{"compound": "Co2PdPt2", "space_group": "C2/m", "method": "DFT-r2SCAN", "net magnetization [μB/atom]": 1.02}
{"compound": "HfVO4", "space_group": "I41md", "system": "+0.5% uniaxial strain along [100]", "method": "DFT-r2SCAN", "net magnetization [μB/atom]": 0.17}
{"compound": "CuGa4MnSe8", "space_group": "No. 160", "method": "DFT-HSE06", "net magnetization [μB/atom]": 0.28}
{"compound": "post-perovskite manganese(III) oxide", "space_group": "No. 63", "method": "AM05", "net magnetization [μB/atom]": 1.54}
{"compound": "Na2FeSnS4", "space_group": "No. 42", "system": "fixed Ag2FeSnS4 cell", "method": "DFT-HSE06", "net magnetization [μB/atom]": 0.00}
{"compound": "Cs2Fe3SnF12", "space_group": "No. 166", "method": "PBE+U", "net magnetization [μB/atom]": 0.67}
{"compound": "MnNi5Cu6", "space_group": "No. 71", "system": "external pressure of 3 GPa", "method": "DFT-r2SCAN", "net magnetization [μB/atom]": 0.49}
{"compound": "HoSCl", "space_group": "No. 59", "system": "external pressure of 8 GPa", "method": "rev-vdW-DF2", "net magnetization [μB/atom]": 1.33}
{"compound": "Ca2FeMoO6", "space_group": "No. 123", "method": "DFT-HSE06", "remark": "doubtful", "net magnetization [μB/atom]": 0.40, "experimental value": "Ca2FeMoO6 (P21/c): net moment = 0.36 μB/atom (give or take 0.1, with Fe on 4% of the Mo sites, at 5 K, by SQUID magnetometry, on a polycrystal)"}
{"compound": "VSn4S6Se4", "space_group": "No. 156", "method": "DFT-HSE06", "net magnetization [μB/atom]": 0.07}
{"compound": "PuPt2", "space_group": "No. 227", "method": "PBEsol+SOC", "net magnetization [μB/atom]": 1.57}
{"compound": "strontium iron tungstate", "space_group": "No. 225", "system": "ferromagnetic", "method": "DFT-HSE06", "remark": "doubtful: the run may have ended in a false, metastable or unconverged electronic or spin state", "net magnetization [μB/atom]": 0.00}